Simulation summary

compound & symmetry & case & method & remark & formation energy from the elements [eV per atom] & measured \\
\hline
Li2AgSb & F-43m & - & DFT-LDA & doubtful: it includes the strain energy of another functional's geometry & -0.49 & - \\
NaAlTe2 & P-3m1 & - & HSE & doubtful: it includes the strain energy of another functional's geometry & -0.74 & - \\
ordered Hf0.5Ti0.5Ag & P2_1/m & superlattice period 2 + 2 & r2SCAN-L & doubtful: it includes the strain energy of another functional's geometry & -0.03 & - \\
Sr3Pb3N2Bi2 & P-6m2 & superlattice period 1 + 1 & PET-OMAD-S (machine-learned potential) & - & -0.40 & - \\
ordered Fe3Al0.5Ga0.5 & Pmmn & superlattice period 2 + 2 & PET-OMat-S (machine-learned potential) & - & -0.14 & - \\
Ta3Zn & Pm-3n & - & MS-B86bl & doubtful: it includes the strain energy of another functional's geometry & 0.09 & - \\
CaHgGe & P63/mmc & - & r²SCAN & - & -0.51 & - \\
CrRuFeGa & F-43m & - & optB86b-vdW & doubtful: it includes the strain energy of another functional's geometry & -0.09 & - \\
TaTiIr2Rh2Zn2 & P-4m2 & superlattice period 1 + 1 & DFT-LDA & doubtful: it includes the strain energy of another functional's geometry & -0.66 & - \\
Li2Au2Ni & P4/mmm & superlattice period 1 + 1 & SevenNet-l3i5 (machine-learned potential) & - & -0.23 & - \\
Ti4CrWGa4 & P4/m & - & r²SCAN & - & -0.37 & - \\
Mg2Cd4S4TeSe & Cm & - & r²SCAN & - & -0.98 & - \\
TaTiMn4B2 & Amm2 & superlattice period 1 + 1 & MACE-MPA-0 (machine-learned potential) & - & -0.50 & - \\
MnCo2Ge & Fm-3m & - & GGA-PBEsol & - & -0.28 & formation enthalpy = -126.4 kJ/mol (powder, 298 K, high-temperature direct synthesis calorimetry) \\
IrPtSi2 & Pmc2_1 & superlattice period 1 + 1 & GGA-PBEsol & - & -0.79 & - \\
CdZn5S6 & R3 & - & PET-OMAD-S (machine-learned potential) & - & -0.79 & - \\
full-Heusler Sr2AuBi & - & - & r²SCAN & - & -0.99 & - \\
CdTiAlGa & Pmmm & superlattice period 1 + 1 & GGA-PBEsol & - & -0.27 & - \\
Rb2Cu2SSe & Amm2 & - & PET-MAD-S 1.6 (machine-learned potential) & - & -0.87 & - \\
Pd2Te & P63/mmc & - & r²SCAN & - & -0.25 & - \\
TiCoPtAl & Pmma & - & WC & doubtful: it includes the strain energy of another functional's geometry & -0.67 & - \\
Hf2C & P-3m1 & - & HSE & doubtful: it includes the strain energy of another functional's geometry & -0.75 & - \\
ScZrP2 & R-3m & - & r²SCAN & - & -1.63 & - \\
PtGeO & Pca2_1 & - & LAK & doubtful: it includes the strain energy of another functional's geometry & -1.01 & - \\